Simulation summary

TiSnS3Se, sheet / HSE12s / calculated widest band gap in the vicinity of the Fermi level: 1.381 eV / calculated energy gap between occupied and unoccupied states: 1.381 eV
Bi2Sb2S3Se3, Sn substituting for Sb (6-fold site) in a sheet, 1 in 12 / DFT (LDA) / calculated widest band gap in the vicinity of the Fermi level: 0.537 eV / calculated energy gap between occupied and unoccupied states: 0.096 eV
CaCu₂GeS₄ in I4̄2m / DFT-HSE06 / calculated widest band gap in the vicinity of the Fermi level: 2.522 eV / calculated energy gap between occupied and unoccupied states: 2.522 eV
K₅PdO₂I in P4/mmm / DFT-r2SCAN / calculated widest band gap in the vicinity of the Fermi level: 0.732 eV / calculated energy gap between occupied and unoccupied states: 0.732 eV
LiO (lithium peroxide) in P4₂/mnm, neutral vacancy on the Li sublattice, 32-atom simulation cell / AM05 / calculated widest band gap in the vicinity of the Fermi level: 2.975 eV / calculated energy gap between occupied and unoccupied states: 0.000 eV [measured: undoped LiO (P63/mmc): optical gap 3.0 eV (powder, 295 K, UV/Vis diffuse reflectance)]
BiAlO₃ in P4mm / DD-r2SCANH / calculated widest band gap in the vicinity of the Fermi level: 3.565 eV / calculated energy gap between occupied and unoccupied states: 3.565 eV
Zn₄S₂SeTe in Pmm2 / MN15 / calculated widest band gap in the vicinity of the Fermi level: 3.150 eV / calculated energy gap between occupied and unoccupied states: 3.150 eV
YS₂ (yttrium disulfide) in C2/m, Zr-on-Y substitution, 1 out of 8 / DFT-HSE06 / calculated widest band gap in the vicinity of the Fermi level: 1.808 eV / calculated energy gap between occupied and unoccupied states: 0.624 eV / total spin magnetic moment of the cell: 1 Bohr magnetons / highest spin moment of any atom: 0.539 Bohr magnetons
In₄Al₁₂SnSb₁₅ in Imm2 / DFT-HSE06 / calculated widest band gap in the vicinity of the Fermi level: 1.253 eV / calculated energy gap between occupied and unoccupied states: 0.000 eV
GaAl5PAs5 in R3, neutral Al-on-As antisite (site 2 of 3), 24-atom cell / DFT (LDA) / calculated widest band gap in the vicinity of the Fermi level: 0.430 eV / calculated energy gap between occupied and unoccupied states: 0.000 eV
InGeO₃ in P3̄1m, Sn-on-Ge substitution, 1 out of 6 / DFT-r2SCAN / calculated widest band gap in the vicinity of the Fermi level: 1.745 eV / calculated energy gap between occupied and unoccupied states: 1.745 eV
In3Ga2AlSb6 in Pm / HSEsol / calculated widest band gap in the vicinity of the Fermi level: 0.733 eV / calculated energy gap between occupied and unoccupied states: 0.733 eV
CdHg₃ZnS₅ in Cm, neutral Hg self-interstitial, 30-atom simulation cell / DFT-HSE06 / calculated widest band gap in the vicinity of the Fermi level: 0.802 eV / calculated energy gap between occupied and unoccupied states: 0.802 eV
LiTlSSe in I212121, neutral S-on-Se antisite, 32-atom cell / DFT-HSE06 / calculated widest band gap in the vicinity of the Fermi level: 1.918 eV / calculated energy gap between occupied and unoccupied states: 1.918 eV
Ca3ZnO4 in Pmn21, neutral O vacancy (site 2 of 3), 32-atom cell / DFT-HSE06 / calculated widest band gap in the vicinity of the Fermi level: 2.253 eV / calculated energy gap between occupied and unoccupied states: 2.253 eV
thortveitite-type lutetium pyrosilicate / DD-r2SCANH / calculated widest band gap in the vicinity of the Fermi level: 8.261 eV / calculated energy gap between occupied and unoccupied states: 8.261 eV [measured: optical gap 7.15 eV (10 K, exciton peak in synchrotron VUV luminescence excitation)]